RhAl3 (space group P-6m2), (11-20) surface, 5.8 Å film / PBEsol / surface energy 1.55 J/m²
Au2BaO4Pb (space group C2/m) / MACE-MPA-0 (machine-learned potential) / volume 20.1 Å³ per atom
RuCo5 (space group C2/m), (100) surface, 12.2 Å film / PBEsol / surface energy 2.58 J/m²
ScAu2 (space group I4/mmm), (001) surface, 8.8 Å film / WC / density of states within about 0.2 eV of the Fermi level 0.855 states/eV per atom
monoclinic NbTe2 (space group C2/m) / rev-vdW-DF2 / density of states within about 0.2 eV of the Fermi level 0.397 states/eV per atom
BaHfNi4Al6 (space group P6/mmm), Pt substituting for Ni (site 1 of 2), 1 in 12 / PBEsol / lattice constant a 5.289 Å / lattice constant c 7.964 Å / mean distance from the doped site to its 6 nearest neighbours 2.599 Å / change in volume per atom 1.082 %
Al6CuPt2 (space group P-3m1), neutral copper self-interstitial (Cu_i), 36-atom supercell / PBEsol (remark: doubtful) / density of states within about 0.4 eV of the Fermi level 0.307 states/eV per atom
In5AlSb6 (space group P1), Si substituting for In (site 1 of 5), 1 in 10 / PBE / lattice constant a 4.637 Å / lattice constant b 8.010 Å / lattice constant c 12.20 Å / mean distance from the doped site to its 4 nearest neighbours 2.697 Å / change in volume per atom -1.228 %
ordered Mg0.5Zn0.5O (space group R3m), (11-20) facet, 9.8 Å thick film / PBE / electron affinity 3.67 eV
4H-CSi, boron atom occupying a silicon lattice site (B_Si) (site 2 of 2), 1 in every 16 substituted / revTPSS (remark: doubtful: it includes the strain energy of another functional's geometry) / substitution energy 2.54 eV
δ′-NNb (space group P63/mmc) / PBE / volume 10.7 Å³ per atom [experiment: volume = 10.55 Å³/atom (diffraction)]
ordered Mg0.25Zn0.75O (space group P3m1) / HSE06@PBE / calculated smallest direct gap 2.997 eV [experiment: Mg0.25Zn0.75O (alloy, wurtzite, P63mc): band gap = 3.8 eV (film, 300 K, optical absorption)]
ordered MoSe0.5Te1.5 (space group P-6m2), antimony atom occupying a selenium lattice site (Sb_Se), 1 in every 6 substituted / rev-vdW-DF2 / substitution energy 1.43 eV
SnCaZn2Hf4O12 (space group Immm) / SevenNet-l3i5 (machine-learned potential) (remark: doubtful: the cell and its end members may not have kept one structure) / energy of mixing from SnZn3Hf4O12 and SnCa3Hf4O12 in the Im-3 structure 8.535 meV/atom
BiSbSe3, neutral bismuth-on-selenium antisite defect (Bi_Se) (next to 3 Bi) in a sheet, in-plane strain ε_xx = ε_yy = +1.5%, 35 atoms per cell, elemental reference states / RPBE (remark: doubtful: it includes the strain energy of another functional's geometry) / formation energy 1.56 eV
In2GaAlAs4 (space group Cm), (010) surface, 4.2 Å film / r2SCAN / ionization potential 5.47 eV